Computed values

As measured, CeSi (Pnma) has a volume of 24.42 Å³/atom (diffraction). Calculations on CeSi (Pnma) with revPBE yield a volume of 23.8 Å³/atom.
Experimentally, CoSe2 (Pa-3) has a band gap of 0 eV (a metal, no gap). Calculations on cubic cobalt diselenide with r2SCAN+D4 yield a calculated band gap of 0.00 eV.
Experiment gives Ca3 Cr2 O12 Si3 (Ia-3d) a formation enthalpy of -6034.6 kJ/mol (uvarovite, 298 K). Calculations on Ca3 Cr2 O12 Si3 (Ia-3d) with r2SCANh yield an energy of formation of -3.14 eV/atom.
In experiments on Bi7O5F11 (C2), the volume is 14.85 Å³/atom (293 K, diffraction). With r2SCAN0, we obtain for Bi7O5F11 (C2) (remark: it relaxed far from the starting structure) a volume of 14.7 Å³/atom.
Calculations on siderite (FeCO3) (R-3c) with r2SCAN+rVV10 yield a cohesive energy of 5.71 eV per atom.
As measured, Lu (P63/mmc) has a longitudinal speed of sound of 2.765 km/s (293 K), a transverse speed of sound of 1.574 km/s (293 K) and a Debye temperature of 166 K (hcp, calorimetric). With rev-vdW-DF2, we obtain for hexagonal close-packed lutetium a longitudinal speed of sound of 3.04 km/s, a transverse speed of sound of 1.82 km/s and a Debye temperature of 197 K.
With HSE06, we obtain for spinel cadmium ferrite a volume of 11.8 Å³/atom.
Experimentally, GdFe3(BO3)4 (R32) has a volume of 9.87 Å³/atom (297 K, diffraction). Calculations on gadolinium iron borate (GdFe3(BO3)4) (R32) with r2SCAN+U yield a volume of 10.1 Å³/atom.